Computed values

Sr2RuMnO6 in I4/m by PBE+U -> a-axis lattice constant 5.450 Å, cell length c 8.376 Å
LiNbO3-type ZnGeO3 in R3c, +1% biaxial strain in the (0001) plane by DFT (PBEsol) -> a-axis lattice constant 5.085 Å, cell length c 12.99 Å, mass per unit volume 6.369 g cm⁻³, avg. NN distance rNN 1.910 Å, min. O–1NN distance 1.889 Å, maximum first-shell bond length around oxygen 1.991 Å
tetragonal ordered Mo0.5W0.5O3 in No. 99, -2.4% biaxial strain in the (001) plane by DFT (PBE) -> a-axis lattice constant 5.203 Å, cell length c 4.270 Å, mass per unit volume 5.399 g cm⁻³, avg. NN distance rNN 1.801 Å, min. W–1NN distance 1.743 Å, maximum first-shell bond length around tungsten 1.889 Å
TbCoGa3 in Pm-3m by DFT (PBE) -> a-axis lattice constant 6.336 Å
orthorhombic NiTiSi by DFT (PBEsol) -> a-axis lattice constant 6.092 Å, b 3.627 Å, cell length c 6.952 Å, mass per unit volume 5.822 g cm⁻³, avg. NN distance rNN 2.375 Å, min. Si–1NN distance 2.283 Å [experiment: a = 6.139 Å (powder, Guinier X-ray diffraction, on the paper's own axes)]
orthorhombic Ti2NbHfO8 in No. 35, -2% uniaxial strain along [100] by DFT (PBEsol) -> a-axis lattice constant 6.486 Å, b 6.679 Å, cell length c 6.131 Å, mass per unit volume 6.191 g cm⁻³, avg. NN distance rNN 1.970 Å, min. O–1NN distance 1.927 Å
rhombohedral NbBiLi2S6 in No. 148 by DFT (PBEsol) -> a-axis lattice constant 6.297 Å, cell length c 17.92 Å, mass per unit volume 4.114 g cm⁻³, avg. NN distance rNN 2.449 Å
rhombohedral Co12TaTi3 in No. 166 by DFT (LDA) -> a-axis lattice constant 4.958 Å, cell length c 24.27 Å, mass per unit volume 9.950 g cm⁻³, avg. NN distance rNN 2.466 Å, min. Ti–1NN distance 2.456 Å, maximum first-shell bond length around titanium 2.481 Å
orthorhombic ReMo in No. 35, at 3 GPa by DFT (PBE) -> a-axis lattice constant 3.126 Å, b 4.412 Å, cell length c 13.28 Å, mass per unit volume 15.35 g cm⁻³, avg. NN distance rNN 2.700 Å, min. Mo–1NN distance 2.704 Å
orthorhombic Sn3Zn3Pt10 in No. 38, -2.4% biaxial strain in the (100) plane by DFT (PBEsol) -> a-axis lattice constant 8.327 Å, b 7.499 Å, cell length c 7.887 Å, mass per unit volume 16.88 g cm⁻³, avg. NN distance rNN 2.662 Å, min. Zn–1NN distance 2.618 Å
GeSi5C6 in P3m1, +1.5% uniaxial strain along [11-20] by DFT (PBEsol) -> a-axis lattice constant 3.106 Å, cell length c 15.22 Å, mass per unit volume 3.690 g cm⁻³, avg. NN distance rNN 1.893 Å, min. C–1NN distance 1.885 Å, maximum first-shell bond length around carbon 1.985 Å
rhombohedral Ga2In2P3As in No. 160 by DFT (r2SCAN) -> a-axis lattice constant 4.046 Å, cell length c 39.94 Å, mass per unit volume 4.724 g cm⁻³, avg. NN distance rNN 2.453 Å
orthorhombic Pd3Co5Si2Ge2 in No. 25, at 3 GPa by DFT (PBE) -> a-axis lattice constant 3.959 Å, b 5.226 Å, cell length c 7.212 Å, mass per unit volume 9.074 g cm⁻³, avg. NN distance rNN 2.364 Å, min. Co–1NN distance 2.206 Å
monoclinic AlGaO3 in No. 8, -0.8% uniaxial strain along [001] by DFT (PBEsol) -> a-axis lattice constant 12.12 Å, b 2.980 Å, cell length c 5.675 Å, mass per unit volume 4.824 g cm⁻³, avg. NN distance rNN 1.824 Å, min. Ga–1NN distance 1.822 Å
rhombohedral BiNbLi2O6 in No. 146, +2% uniaxial strain along [0001] by DFT (LDA) -> a-axis lattice constant 5.285 Å, cell length c 14.25 Å, mass per unit volume 5.953 g cm⁻³, avg. NN distance rNN 2.001 Å, min. Li–1NN distance 2.086 Å, maximum first-shell bond length around lithium 2.298 Å
Sb4SSe2Te3 in Cm by PBE+D3(BJ) -> a-axis lattice constant 19.39 Å, b 4.122 Å, cell length c 7.142 Å, mass per unit volume 6.215 g cm⁻³, avg. NN distance rNN 2.901 Å, angle β between the conventional lattice vectors a and c 97.22 °
cubic Ag3Sb in No. 221, at 5 GPa by DFT (PBEsol) -> a-axis lattice constant 4.144 Å, mass per unit volume 10.40 g cm⁻³, avg. NN distance rNN 2.930 Å, min. Sb–1NN distance 2.930 Å, maximum first-shell bond length around antimony 2.930 Å, relative volume change -4.282 % [experiment: Ag3Sb (dyscrasite) at ambient pressure: density = 9.7 g/cm³]
Li2AuSn in F-43m by DFT (r2SCAN) -> a-axis lattice constant 6.475 Å, mass per unit volume 8.063 g cm⁻³, avg. NN distance rNN 2.804 Å, min. Au–1NN distance 2.804 Å, maximum first-shell bond length around gold 2.804 Å [experiment: a = 6.438 Å (diffraction)]
orthorhombic NiPtFeMn in No. 47 by DFT (PBE) -> a-axis lattice constant 3.659 Å, b 3.776 Å, cell length c 3.794 Å, mass per unit volume 11.55 g cm⁻³, avg. NN distance rNN 2.629 Å, min. Fe–1NN distance 2.629 Å
hexagonal Ta2CN in No. 187 by DFT (PBE) -> a-axis lattice constant 3.004 Å, cell length c 5.763 Å, mass per unit volume 14.31 g cm⁻³, avg. NN distance rNN 2.249 Å, min. C–1NN distance 2.242 Å, maximum first-shell bond length around carbon 2.242 Å
rhombohedral ordered Ta0.5Nb0.5C in No. 166 by DFT (PBE) -> a-axis lattice constant 3.169 Å, cell length c 31.04 Å, mass per unit volume 10.99 g cm⁻³, avg. NN distance rNN 2.234 Å
trigonal Hf3SnO8 in No. 156, +1.6% biaxial strain in the (0001) plane by DFT (LDA) -> a-axis lattice constant 6.371 Å, cell length c 10.00 Å, mass per unit volume 3.694 g cm⁻³, avg. NN distance rNN 1.921 Å, min. Hf–1NN distance 1.906 Å, maximum first-shell bond length around hafnium 1.934 Å
PTeAsSe2, two-dimensional (2D) nanosheet by DFT (PBE) -> a-axis lattice constant 3.786 Å, b 9.914 Å, avg. NN distance rNN 2.509 Å, thickness d from the bottommost to the topmost atom 5.562 Å, min. Te–1NN distance 2.643 Å, maximum first-shell bond length around tellurium 2.802 Å
LuY2O4Cl in P4/mmm, at 6 GPa by DFT (PBE) -> a-axis lattice constant 3.801 Å, cell length c 8.474 Å, mass per unit volume 6.132 g cm⁻³, avg. NN distance rNN 2.299 Å, min. O–1NN distance 2.125 Å, maximum first-shell bond length around oxygen 2.316 Å